r2SCAN+rVV10 gives trigonal TaCoTe<sub>2</sub> in #156 a nearest-neighbour bond length d(Co–Ta) of 2.44 Å and a nearest-neighbour bond length d(Co–Te) of 2.52 Å.
r2SCAN meta-GGA gives trigonal ordered Ba<sub>0.5</sub>Ca<sub>0.5</sub>AuAs in #164 a computed band gap of 0.0 eV.
r2SCAN meta-GGA predicts that monoclinic Pt<sub>3</sub>ScGe<sub>2</sub> in #12 has an average Bader charge of Sc of 1.71 e, an average Bader charge of Pt of -0.85 e and an average Bader charge of Ge of 0.41 e.
r2SCAN meta-GGA predicts that orthorhombic ZnPd<sub>3</sub>Ba<sub>4</sub> in #25 has a worst-axis ρ<sub>0λ</sub> of 41.3 ×10⁻¹⁶ Ω m².
r2SCAN+U predicts that Na4Sc3VO8 in R-3m has a magnitude of the V quadrupole coupling constant of 10.2 MHz and a highest zero-field quadrupole resonance frequency of the V nuclei of 2.18 MHz.
r2SCAN meta-GGA gives Nb10Sn7 in P-31m an E<sub>f</sub> of -0.1 eV/atom.
r2SCAN+U shifted to the HSE06 gap predicts that monoclinic MoP<sub>2</sub>O<sub>7</sub> in #14 has a computed E<sub>onset</sub> − E<sub>g</sub> of 0.00 eV, an optical absorption edge at 10 μm⁻¹ (direct transitions only) of 3.67 eV, an α<sub>dir</sub>(589 nm) of 1.6 per μm and a theoretical maximum power conversion efficiency of a 0.5 μm thick solar cell from direct absorption of 13.3 %.
r2SCAN meta-GGA predicts that tetragonal CdK<sub>5</sub>F<sub>8</sub> in #82 has a nearest-neighbour bond length d(Cd–F) of 2.30 Å and a nearest-neighbour bond length d(K–F) of 2.58 Å.
HSE06 hybrid DFT predicts that rhombohedral ordered Hg<sub>0.5</sub>Cd<sub>0.5</sub>O in #166 has a computed smallest direct gap of 1.93 eV, a computed energy gap including spin-orbit interaction of 1.96 eV and a computed min. direct gap (incl. SOC) of 1.96 eV.
r2SCAN meta-GGA predicts that tetragonal Ru<sub>2</sub>FeTa in #123 has an ε<sub>2</sub>^inter(0.5 eV) of 23, an ε<sub>2</sub>^inter(0.75 eV) of 20, an ε<sub>2</sub>^inter(1 eV) of 33, an ε<sub>2</sub>^inter(1.25 eV) of 26, an ε<sub>2</sub>^inter(1.5 eV) of 27 and an ε<sub>2</sub>^inter(2 eV) of 39.
r2SCAN+U predicts that monoclinic V<sub>2</sub>Ti<sub>2</sub>Li<sub>3</sub>O<sub>8</sub> in #12 has a m<sub>h</sub>* (∥ c) of 1.5 mₑ and a hole effective mass along b of 4.0 mₑ.
r2SCAN meta-GGA gives Sc3AsSe2 in C2/m an interband ε<sub>2</sub> averaged over 800–2500 nm of 9.8.
r2SCAN+rVV10 predicts that monoclinic C<sub>5</sub>H<sub>5</sub>N<sub>5</sub> in #14 has a CBM effective mass of 3.50 mₑ.
r2SCAN meta-GGA gives orthorhombic CoLa<sub>5</sub>Si<sub>2</sub> in #55 a nearest-neighbour bond length d(La–Co) of 2.54 Å and a nearest-neighbour bond length d(La–Si) of 3.16 Å.
r2SCAN meta-GGA gives orthorhombic RhGaInS<sub>4</sub> in #74 (remark: metallic, and in good metals electrons carry most of the heat) a B/G of 2.41, a v<sub>l</sub> of 4.95 km s⁻¹, a speed of sound (transverse waves) of 2.56 km s⁻¹, an average acoustic velocity of 2.86 km s⁻¹, a T<sub>D</sub> of 315 K and a κ<sub>L</sub>,min of 0.77 W m⁻¹ K⁻¹.
HSE06 hybrid DFT predicts that NbO(PO4) in Pna21 has a computed smallest direct gap of 3.91 eV and a computed energy gap including spin-orbit interaction of 3.89 eV.
r2SCAN meta-GGA predicts that TlCe2CuS4 in Cmcm has a copper 3d occupation number per atom of 9.7, a DOS-weighted average of E − E<sub>VBM</sub> over occupied Cu 3d states of -2.53 eV, a sulfur 3p occupation number per atom of 4.7 and a DOS-weighted average of E − E<sub>VBM</sub> over occupied S 3p states of -3.48 eV.
r2SCAN meta-GGA gives monoclinic Zn<sub>2</sub>La<sub>8</sub>Ge in #12 an unscreened plasma frequency of 2.16 eV, an rms Fermi velocity ⟨v_F²⟩^(1/2) of 2.38 ×10⁵ m/s, a ρλ of 27.8 ×10⁻¹⁶ Ω m², a smallest principal plasma frequency of 1.85 eV, a maximum Drude plasma frequency of 2.51 eV and an electrical resistivity times electron mean free path (ρ·λ) for transport along the best axis of 23.1 ×10⁻¹⁶ Ω m².
In the lab, SnZr3 (Pm-3n) shows a volume of 22.31 Å³/atom (diffraction). r2SCAN meta-GGA predicts that A15 SnZr<sub>3</sub> in #223 has a cell volume per atom of 22 Å³/atom.
r2SCAN meta-GGA predicts that cubic lanthanum (La) in #229 has a Re(ε) at 633 nm of -12 and an ε<sub>2</sub> at 633 nm of 22.
r2SCAN meta-GGA predicts that Sc4PtGa3 in P4/mmm has an average Bader volume of Sc of 11.6 Å³, an average Bader volume of Pt of 26.8 Å³ and an average Bader volume of Ga of 24.7 Å³.
r2SCAN meta-GGA predicts that monoclinic TlPdRb in #11 has a nearest-neighbour bond length d(Pd–Tl) of 2.79 Å and a nearest-neighbour bond length d(Rb–Pd) of 3.37 Å.
r2SCAN meta-GGA gives tetragonal PdNiSb in #129 a magnitude of the Pd quadrupole coupling constant of 32.1 MHz, a highest zero-field quadrupole resonance frequency of the Pd nuclei of 9.62 MHz, a zz component of the Sb electric-field-gradient tensor in its principal axis system of -4.84 ×10²¹ V/m², a η<sub>Q</sub>(Sb) of 0.00, a magnitude of the Sb quadrupole coupling constant of 63.5 MHz and a highest zero-field quadrupole resonance frequency of the Sb nuclei of 19.1 MHz.
r2SCAN meta-GGA gives ScHfSb2 in R-3m a wavelength of the reflectance dip of 510 nm and a dip reflectance of 40 %.
r2SCAN meta-GGA gives monoclinic CoRbH<sub>4</sub> in #12 a splitting of the top two valence bands of 0.28 eV.
r2SCAN meta-GGA predicts that Li in Im-3m has an ε<sub>2</sub>^inter(0.5 eV) of 0.00, an ε<sub>2</sub>^inter(0.75 eV) of 0.00, an ε<sub>2</sub>^inter(1 eV) of 0.00, an ε<sub>2</sub>^inter(1.25 eV) of 0.00, an ε<sub>2</sub>^inter(1.5 eV) of 0.00 and an ε<sub>2</sub>^inter(2 eV) of 0.00.
r2SCAN meta-GGA gives hexagonal InTi<sub>5</sub> in #189 an optical reflectivity R at 450 nm of 54 %, an optical reflectivity R at 550 nm of 55 %, an optical reflectivity R at 633 nm of 57 % and an optical reflectivity R at 650 nm of 58 %.
r2SCAN meta-GGA gives trigonal Cu<sub>2</sub>ScAs<sub>2</sub> in #164 a Re(ε) at 633 nm of 3.9 and an ε<sub>2</sub> at 633 nm of 10.
r2SCAN meta-GGA gives CaAg5 in F-43m an E<sub>f</sub> of -0.2 eV/atom.
r2SCAN+rVV10 gives tetragonal BiSr<sub>4</sub>P<sub>2</sub> in #122 a zz component of the Sr electric-field-gradient tensor in its principal axis system of -3.18 ×10²¹ V/m², a η<sub>Q</sub>(Sr) of 1, a magnitude of the Sr quadrupole coupling constant of 23.4 MHz, a highest zero-field quadrupole resonance frequency of the Sr nuclei of 3.57 MHz, a zz component of the Bi electric-field-gradient tensor in its principal axis system of 11.7 ×10²¹ V/m² and a η<sub>Q</sub>(Bi) of 0.00.
r2SCAN meta-GGA predicts that monoclinic Rh<sub>7</sub>Sc<sub>3</sub>As<sub>4</sub> in #12 has a L* of 78, a CIE 1976 a* coordinate of 0.00, a yellowness (b*) of 3 and a CIE 1976 a,b chroma of 3.
r2SCAN meta-GGA gives rhombohedral Mo<sub>6</sub>CdSe<sub>8</sub> in #148 a cadmium 4d occupation number per atom of 10, a barycentre of the filled part of the Cd 4d band referenced to the Fermi energy of -9.35 eV, a molybdenum 4d occupation number per atom of 5.2, a barycentre of the filled part of the Mo 4d band referenced to the Fermi energy of -2.43 eV, a selenium 4p occupation number per atom of 4.5 and a barycentre of the filled part of the Se 4p band referenced to the Fermi energy of -3.38 eV.